DFT-LDA run on KRbSn2O3 (space group R-3m), biaxially strained by +1.6% in the (0001) plane finished: volume = 21.4 Å³ per atom
r²SCAN run on lonsdaleite Ge finished: volume = 22.9 Å³ per atom; vs expt.: Ge (Fd-3m): volume = 22.63 Å³/atom (diffraction)
MACE-MPA-0 (machine-learned potential) run on In7P5As2 (space group R3m) finished: volume = 27.5 Å³ per atom
SevenNet-l3i5 (machine-learned potential) run on HfZrTaN3 (space group P3m1) finished: volume = 11.5 Å³ per atom
GFN1-xTB (tight binding) run on W2MoS3Se3 (space group Cm), biaxially strained by +0.8% in the (001) plane finished: volume = 18.2 Å³ per atom
rev-vdW-DF2 run on Zr4Se3Te5 (space group Pm) finished: volume = 28.6 Å³ per atom
DFT-LDA run on alpha-CsPbI3 (space group Pm-3m), at p = 1 GPa finished: volume = 44.5 Å³ per atom; vs expt.: CsPbI3 (Pnma) at ambient pressure: volume = 44.39 Å³/atom (293 K, diffraction)
CHGNet 0.3.0 (machine-learned potential) run on AgO2 (space group P4_2/mnm) (remark: doubtful: it relaxed to a cell whose proportions differ from the given one's by over 8%) finished: volume = 18.1 Å³ per atom
GGA-PBEsol run on GaAl3Sb2As2 (space group R3m) finished: volume = 25.9 Å³ per atom
GGA-PBEsol run on TiRuNi2Si8 (space group Cmmm), at p = 12 GPa finished: volume = 13.2 Å³ per atom
r²SCAN run on Ba3ZrHf2O9 (space group P4/mmm) finished: volume = 14.6 Å³ per atom
rev-vdW-DF2 run on B2NSb (space group C2/m) finished: volume = 12.9 Å³ per atom
GGA-PBE run on Sn3SeTe2 (space group P-3m1) finished: volume = 31.0 Å³ per atom
SevenNet-l3i5 (machine-learned potential) run on ZrTiO4 (space group I-4m2), -0.5% uniaxial strain along [110] finished: volume = 13.3 Å³ per atom
PET-OMat-S (machine-learned potential) run on La2CdSn (space group Amm2) finished: volume = 32.5 Å³ per atom
DFT-LDA run on Pb2Ge (space group Fm-3m) finished: volume = 28.3 Å³ per atom
PBE+D3(BJ) run on WMo3S6Se2 (space group P-6m2), +1.5% uniaxial strain along [11-20] finished: volume = 18.0 Å³ per atom
PET-OMat-S (machine-learned potential) run on CaTi4S8 (space group R-3m) finished: volume = 21.3 Å³ per atom
PET-OMat-S (machine-learned potential) run on ScCu3In2O6 (space group C2/m), biaxially strained by +0.8% in the (001) plane finished: volume = 14.0 Å³ per atom
GGA-PBE run on wurtzite GaSb (space group P6_3mc) finished: volume = 30.0 Å³ per atom
r²SCAN run on Zr (space group Fm-3m) finished: volume = 23.3 Å³ per atom; vs expt.: Zr (Im-3m): volume = 23.72 Å³/atom (diffraction)
GGA-PBE run on Rb6GaAlO6 (space group Cm), biaxially strained by -2.4% in the (001) plane finished: volume = 20.3 Å³ per atom
r²SCAN run on HfTi2TaSi8 (space group Pm), at p = 6 GPa finished: volume = 14.3 Å³ per atom
CHGNet 0.3.0 (machine-learned potential) run on Ba2FeNbO6 (space group P4/mmm), at p = 7.5 GPa finished: volume = 13.3 Å³ per atom